Simulation summary

| Formula | Symmetry | Case | Functional | Remark | Result | measured |
|---|---|---|---|---|---|---|
| Sn4Cu | Ccce | -1% axial strain in the [010] direction | DFT-PBEsol | - | density of states within about 0.2 eV of the Fermi level 0.438 states/eV per atom | - |
| In5Cl9 | R-3c | ε_biax = -1.2% in the (0001) plane | PET-OMAD-S (machine-learned potential) | - | energy relative to the unstrained cell 0.859 meV/atom; mean in-plane stress, positive in tension -0.465 GPa | - |
| GeTeSe4 | Cmmm | at 3 gigapascals | DFT (LDA) | doubtful: the cell's symmetry or starting geometry may have kept it from a lower structure | density of states within about 0.2 eV of the Fermi level 0.585 states/eV per atom | - |
| Mg6SeTe5 | Cmmm | - | DFT-PBEsol | - | volume 24.9 Å³/atom | - |
| In2SeS | P-6m2 | - | PBE+D3(BJ) | without LO-TO splitting | highest zone-center phonon 273 cm-1 | - |
| zinc silicon nitride | P-6m2 | at 6 gigapascals | DFT (LDA) | - | density of states within about 0.2 eV of the Fermi level 0.258 states/eV per atom; mean Fermi velocity 5.592 10⁵ m/s | - |
| t-zirconia | - | -1.2% axial strain in the [001] direction | RPBE | - | energy relative to the unstrained cell 1.111 meV/atom; uniaxial stress, positive in tension -2.747 GPa | - |
| Pb2LaNaO6 | P4/mmm | - | DFT-PBEsol | - | formation energy -1.61 eV/atom | - |
| delta-MoN | P63mc | -2% biaxial strain in the (0001) plane | DFT-PBE | - | volume 9.9 Å³/atom | unstrained MoN (P63mc): volume = 10.01 Å³/atom (diffraction) |
| Co3Fe | Cmmm | ε_biax = -2.4% in the (001) plane | DFT-PBEsol | - | theoretical band gap 0.00 eV | - |
| InPdAg2Au | R3m | -3.6% equibiaxial strain in (0001), other strain components zero | DFT-r2SCAN | - | mean distance to the nearest neighbour 2.779 Å; shortest distance from Au to its first shell of neighbours 2.852 Å; longest distance from Au to its first shell of neighbours 2.919 Å | - |
| cesium cadmium bromide | Pm-3m | cell parameters taken from CsPbBr3 | MACE-MPA-0 (machine-learned potential) | - | bulk modulus 10 GPa | - |
| ordered SrZr0.5Hf0.5O3 | Fm-3m | - | DFT-PBE | - | theoretical smallest direct gap 3.551 eV | - |
| ordered Sn0.1Si0.4Ge0.5 | I-4 | uniaxial ε_[001] = +1%, ε_⊥ = 0 | DFT-PBEsol | - | hole mass (harmonic mean over directions) 0.115 m_e; energy relative to the unstrained cell 0.833 meV/atom; uniaxial stress, positive in tension 1.244 GPa | - |
| Cr3W2Ta3N4 | P4mm | at 6 gigapascals | DFT-PBEsol | - | density of states within about 0.4 eV of the Fermi level 0.375 states/eV per atom | - |
| ordered Hf0.5Zr0.5SnSe4 | - | sheet, uniaxial strain of +2.4% parallel to the shortest primitive vector | DFT (LDA) | - | work function 6.02 eV | - |
| wurtzite AlN | P63mc | - | DFT-PBEsol | - | density 3.249 g/cm³; mean distance to the nearest neighbour 1.892 Å; lattice constant a 3.114 Å; lattice constant c 4.988 Å; mean distance from the Al site to its 4 nearest neighbours 1.895 Å | density = 3.26 g/cm³ (hexagonal, theoretical), a = 3.111, c = 4.979 Å (wurtzite) |
| CdCu3Ge4O8 | Pm | - | optB88-vdW | doubtful: it includes the strain energy of another functional's geometry | formation energy -0.91 eV/atom | - |
| Pt3Mg3SnSb | Pmm2 | - | DFT-PBE | - | formation energy -0.43 eV/atom | - |
| SbB5P6 | Amm2 | cell parameters taken from AlB5P6 | DFT (LDA) | - | density of states within about 0.4 eV of the Fermi level 0.279 states/eV per atom | - |
| half-Heusler NiHfSi | - | at 16 gigapascals | GW (G0W0 from PBE) | - | theoretical smallest direct gap 1.829 eV | - |
| CuMg3O4 | Pm-3m | ε_biax = -0.5% in the (001) plane | PET-OMat-S (machine-learned potential) | - | volume 9.5 Å³/atom | - |
| T1-phase sodium niobate | Cmcm | - | DFT-PBEsol | - | lattice constant a 7.721 Å; lattice constant b 7.806 Å; lattice constant c 7.812 Å; density 4.624 g/cm³; mean distance to the nearest neighbour 2.074 Å; shortest distance from Na to its first shell of neighbours 2.383 Å | NaNbO3 (orthorhombic, Pbcm): density = 4.55 g/cm³ |
| boron nitride | - | sheet, isotropic in-plane strain of +0.75% | DFT-r2SCAN | - | electron affinity 0.82 eV | - |
| ordered Ga0.5Al0.5As0.5P0.5 | Cm | - | HSE06@PBE | - | theoretical smallest direct gap 2.373 eV | - |
| Sc5N4P | C2/m | - | DFT-PBE | - | volume 13.0 Å³/atom | - |
| rock-salt vanadium monoxide | - | - | DFT-r2SCAN | not the ground state; doubtful | volume 9.1 Å³/atom | volume = 8.74 Å³/atom (diffraction) |
| TiHfPbCaO6 | Pm | at 6 gigapascals | DFT-r2SCAN | doubtful: the cells may differ in a second way, such as a distortion that only some of them made, so their differences needn't come from the stated change | lattice constant a 3.946 Å; lattice constant b 3.931 Å; lattice constant c 8.054 Å; density 7.572 g/cm³; mean distance to the nearest neighbour 2.027 Å; shortest distance from O to its first shell of neighbours 1.775 Å | - |
| YCs2AsSe | P-6m2 | - | DFT-PBE | - | volume 48.0 Å³/atom | - |
| Co2Cu2Ru | I4/mmm | - | DFT-PBE | - | magnetic moment 0.65 μB/atom | - |
| GeZrO3 | I4/m | at 1 gigapascals | rev-vdW-DF2 | - | electron effective mass 0.44 m_e | - |
| In3Ga2Sb5 | R3m | - | DFT-PBE | doubtful | density of states within about 0.2 eV of the Fermi level 0.029 states/eV per atom | - |